Simulation summary

At the DFT (r2SCAN) level, MnCuZn6 [P4/mmm] (-1% biaxial strain in the (001) plane) shows a lattice constant a of 3.921 Å, a lattice constant c of 7.021 Å, a density of 7.857 g/cm³, a mean distance to the nearest neighbour of 2.615 Å, a shortest distance from Zn to its first shell of neighbours of 2.599 Å and a longest distance from Zn to its first shell of neighbours of 2.773 Å.
According to PET-OMat-S (machine-learned potential), RbLiTe [P4/nmm] (remark: without LO-TO splitting) has a highest zone-center phonon frequency of 306 cm-1.
At the rev-vdW-DF2 level, 3R-molybdenum disulphide [R3m, #160] (+2% [0001] uniaxial strain) shows an energy relative to the unstrained cell of 0.612 meV/atom and a uniaxial stress, positive in tension of 0.782 GPa.
At the DSH level, tetragonal AlLiS4Zn2 [I-42m, #121] shows a calculated band gap of 4.9 eV.
At the PET-OMat-S (machine-learned potential) level, Eu2PdPtGe6 [Amm2] shows a formation energy of -0.6 eV/atom.
At the DFT (LDA) level, monoclinic Cl4NaOTa [C2, #5] ((100) in-plane biaxial strain of -0.8%) shows a volume of 21 Å³/atom.
At the DFT-PBEsol level, alpha-cadmium diphosphide (-0.5% [010] uniaxial strain) shows a lowest optical phonon at the zone centre (negative if imaginary) of 56.37 cm⁻¹, a mean electronic relative permittivity of 10.04 and a long-wavelength refractive index (mean over directions) of 3.168. In the lab, unstrained CdP2 (P43212) shows a refractive index of 3.281 (single crystal, at 632.8 nm, along c, 293 K). In the lab, unstrained CdP2 (tetragonal) shows an electronic permittivity of 7.7 (single crystal, along c, 300 K, infrared reflectivity oscillator fit).
At the revPBE0 level, tetragonal xenon dibromide [I4/mmm, #139] shows a calculated band gap of 4.2 eV.
According to hybrid DFT (HSE06), orthorhombic O5Sn2Zn [Cmcm, #63] has a volume of 13 Å³/atom.
At the B1WC level, trigonal ClCsO6Ti [P312, #149] ((0001) in-plane biaxial strain of -2.4%) shows a calculated band gap of 2.9 eV.
At the DFT (r2SCAN) level, cubic AgBa2FeO6 [Fm-3m, #225] (remark: not the ground state) shows a net magnetic moment of 0.3 μB/atom.
According to DFT (r2SCAN), indium(III) antimonide has a mean lattice thermal conductivity at 300 K of 16.70 W/(m K) and a mean lattice thermal conductivity at 300 K with a single isotope of each element of 16.82 W/(m K). In the lab, it shows a thermal conductivity of 15.5 W/(m K) (lattice part).
At the hybrid DFT (HSE06) level, cubic silver tetrathiophosphate [P-43m, #215] shows an elastic constant C44 of 15.55 GPa, a Poisson's ratio (Hill average) of 0.374, a longitudinal speed of sound in a polycrystal of 3.933 km/s, a transverse speed of sound in a polycrystal of 1.763 km/s and an elastic Debye temperature of 210.7 K.
At the DFT-PBEsol level, trigonal Al3BN3P [P3m1, #156] shows a volume of 11 Å³/atom.
According to mTASK, rhombohedral AuMg2N [R-3m, #166] has a density of states within about 0.2 eV of the Fermi level of 0.146 states/eV per atom.
At the DFT (LDA) level, ZrSnTe [P4/nmm] (remark: doubtful: it includes the strain energy of another functional's geometry) shows a formation energy of -0.8 eV/atom.
According to DFT-PBEsol, rhombohedral GePt2SiTi2 [R3m, #160] has a lowest optical phonon at the zone centre (negative if imaginary) of 58.99 cm⁻¹.
At the hybrid DFT (HSE06) level, tetragonal BaO4Pb3 [I4mm, #107] (+1.5% strain along the [100] axis, no transverse cell relaxation) shows a calculated band gap of 2.8 eV.
According to DFT (r2SCAN), trigonal FeNb2 [P-3m1, #164] (at a pressure of 2.5 GPa) (remark: without LO-TO splitting) has a highest zone-center phonon frequency of 264 cm-1.
At the DFT-PBEsol level, tetragonal AuPd2Pt [P4/mmm, #123] shows a density of states within about 0.2 eV of the Fermi level of 1.570 states/eV per atom and a mean Fermi velocity of 2.677 10⁵ m/s.
According to DFT-PBEsol, trigonal GaSc3Zn2 [P-3m1, #164] has an elastic constant C33 of 190.4 GPa, an elastic constant C44 of 42.12 GPa, a Poisson's ratio (Hill average) of 0.260, a longitudinal speed of sound in a polycrystal of 5.410 km/s, a transverse speed of sound in a polycrystal of 3.083 km/s and an elastic Debye temperature of 389.1 K.
At the DFT-PBEsol level, cubic Rh3Sb [Pm-3m, #221] ((001) in-plane biaxial strain of +1.2%) shows a volume of 15 Å³/atom.
At the HSE12 level, Sr2BiCl [R-3m] shows a volume of 36 Å³/atom.
At the DFT (r2SCAN) level, trigonal Ge2SeSn4Te5 [P3m1, #156] shows a calculated smallest direct gap of 0.565 eV.